Within DFT-HSE06, monoclinic LiO₈ in Cm, no. 8 (under an applied pressure of 6 GPa) is found to have a cell volume per atom of 9.3 Å³/atom. orthorhombic K₂Na₂MgZn₃P₄ in Fmm2, no. 42 (ε_[100] = +3%, uniaxial) was studied in MACE-MPA-0 (machine-learned potential), where its lowest zone-center optical phonon frequency (negative if imaginary) equals 81.41 cm^-1. tetragonal Li₆S₂Se in I4/mmm, no. 139 ((001) in-plane biaxial strain of -0.75%) was studied in DFT-r2SCAN, where its cell volume per atom equals 16.0 Å³/atom. monoclinic LaIn₂BiTe₄ in P2/m, no. 10 ((001) in-plane biaxial strain of +3.6%, no out-of-plane cell relaxation) was studied in DFT-HSE06 (remark: doubtful: the gap is so narrow that the bands may be crossed or inverted), where its calculated minimum direct band gap equals 0.973 eV. Within DFT-r2SCAN, tetragonal Co₂IrZn in P4/mmm, no. 123 is found to have a cell volume per atom of 12.6 Å³/atom. Within HSE06+D3(BJ), monoclinic tin(IV) sulfide in P2₁/c, no. 14 (remark: without LO-TO splitting) is found to have a highest-frequency Γ mode without LO–TO splitting of 400 cm^-1. Experiment gives SnS2 (P-3m1) a highest zone-centre phonon of 339 cm⁻¹ (single crystal, room-temperature far-infrared reflectivity). Within DFT-PBEsol, rhombohedral Rh₂Cu₃ in R3̄m, no. 166 ((0001) in-plane biaxial strain of +1.5%) is found to have a cell volume per atom of 12.6 Å³/atom. Within PBEsol+DMFT, tetragonal Sr₂FeO₂Cl₂ in I4/mmm, no. 139 is found to have a largest screened d-shell local moment in the paramagnetic phase of 3.801 μ_B and a max. d-shell μ_inst of 3.828 μ_B. Within DFT-PBEsol, rhombohedral Ti₂CuAl₃ in R3̄m, no. 166 ((112̄0) in-plane biaxial strain of +0.75%) is found to have a cell volume per atom of 15.0 Å³/atom. monoclinic BaSrMgP₂ in Cm, no. 8 was studied in PET-MAD-S 1.6+D3(BJ) (machine-learned potential), where its Voigt–Reuss–Hill shear modulus equals 28.84 GPa, its Young's modulus (Voigt–Reuss–Hill average) equals 70.97 GPa, its highest zone-center phonon frequency of the computed cell equals 321.2 cm^-1, its energy of mixing ΔE_mix (reference states: Ba₂MgP₂ and Sr₂MgP₂, both in space group Cmc21) equals 9.837 meV per atom, its Hill-averaged Poisson ratio equals 0.230 and its polycrystalline longitudinal sound velocity equals 4.750 km s⁻¹. hexagonal SrPd₂In in P6₃/mmc, no. 194 (ε_[112̄0] = +0.5%, uniaxial) was studied in DFT-PBEsol, where its lowest zone-center optical phonon frequency (negative if imaginary) equals 38.21 cm^-1. Within DFT-HSE06, orthorhombic Ti₆Mn₃Al₂Tl in Cmmm, no. 65 is found to have a formation energy per atom of 0.05 eV atom⁻¹. trigonal In₂GaAsSb₂ in P3m1, no. 156 ((0001) in-plane biaxial strain of +0.75%) was studied in DFT-r2SCAN (remark: without LO-TO splitting), where its highest-frequency Γ mode without LO–TO splitting equals 217 cm^-1. Within DSH, CsK2I3 in P-3m1 is found to have a calculated band gap of 6.57 eV. rhombohedral CrZnSn₂O₆ in R3, no. 146 was studied in PBEsol+DMFT, where its largest screened d-shell local moment in the paramagnetic phase equals 2.968 μ_B and its max. d-shell μ_inst equals 3.097 μ_B. rhombohedral YCd₂AsO₆ in R3, no. 146 was studied in GAM, where its directionally averaged hole effective mass (harmonic mean) equals 3.204 mₑ. Within BEEF-vdW, tetragonal TiIn₃ in I4/mmm, no. 139 is found to have a lowest zone-center optical phonon frequency (negative if imaginary) of 77.85 cm^-1. orthorhombic MgTiZnGa in Pmmm, no. 47 was studied in RPA@r2SCAN, where its formation energy per atom equals -0.28 eV atom⁻¹. C5Si3 in Pm was studied in r2SCAN+SOC (remark: doubtful: it includes the strain energy of another functional's geometry), where its formation energy per atom equals 0.09 eV atom⁻¹. Within MACE-MPA-0 (machine-learned potential), monoclinic Ba₃Pd₃Zn₃AlSi₂ in Cm, no. 8 is found to have a formation energy per atom of -0.49 eV atom⁻¹. In2SnS in I-42d (on the lattice of In2SnSe) was studied in DFT-r2SCAN, where its average nearest-neighbor distance equals 2.755 Å and its average S-site bond length (4 nearest neighbors) equals 2.728 Å. monoclinic Sr₂SnO₂Se₂ in C2/m, no. 12 was studied in SevenNet-l3i5 (machine-learned potential), where its formation energy per atom equals -1.85 eV atom⁻¹. hexagonal BaHfAs₂ in P6₃/mmc, no. 194 was studied in DFT-PBEsol, where its cell volume per atom equals 25.3 Å³/atom. trigonal Hf₂Sn₃S₄Se₆ in P3m1, no. 156 was studied in r2SCAN+D3(BJ), where its lowest zone-center optical phonon frequency (negative if imaginary) equals 11.99 cm^-1. Within DFT-PBEsol, NbCo2Si2 in I4/mmm is found to have a cell volume per atom of 12.5 Å³/atom. Within MACE-MPA-0 (machine-learned potential), rhombohedral SnHfO₃ in R3̄c, no. 167 is found to have a cell volume per atom of 14.0 Å³/atom. Within DFT-HSE06, tetragonal BaAlAu₂Zn in I4̄m2, no. 119 (using the BaMgAu₂Zn cell parameters) is found to have a density of states within about 0.2 eV of the Fermi energy of 0.395 states/eV per atom. rhombohedral ScAsO₃ in R3m, no. 160 was studied in SCAN, where its directionally averaged hole effective mass (harmonic mean) equals 1.844 mₑ. orthorhombic V₃Au in Cmmm, no. 65 was studied in DFT-r2SCAN, where its cell volume per atom equals 14.3 Å³/atom. Measurements on V3Au (Pm-3m) find a volume of 15.57 Å³/atom (diffraction). Within M06-SX, tetragonal Cs₂SrCaI₂Br₄ in I4/mmm, no. 139 (using the Cs₂SrMnI₂Br₄ cell parameters) is found to have a calculated band gap of 5.42 eV. Within HISS, rhombohedral chromium diselenide in R3̄m, no. 166 is found to have a calculated band gap of 0.00 eV. Measurements on CrSe2 (1H (trigonal prismatic) monolayer, P63/mmc) find a band gap of 0.75 eV (monolayer, film, nanostructure, scanning tunneling spectroscopy). tetragonal HfTiSi in P4/nmm, no. 129 (ε_[110] = +2.4%, uniaxial) was studied in DFT-r2SCAN, where its lowest zone-center optical phonon frequency (negative if imaginary) equals 102.2 cm^-1.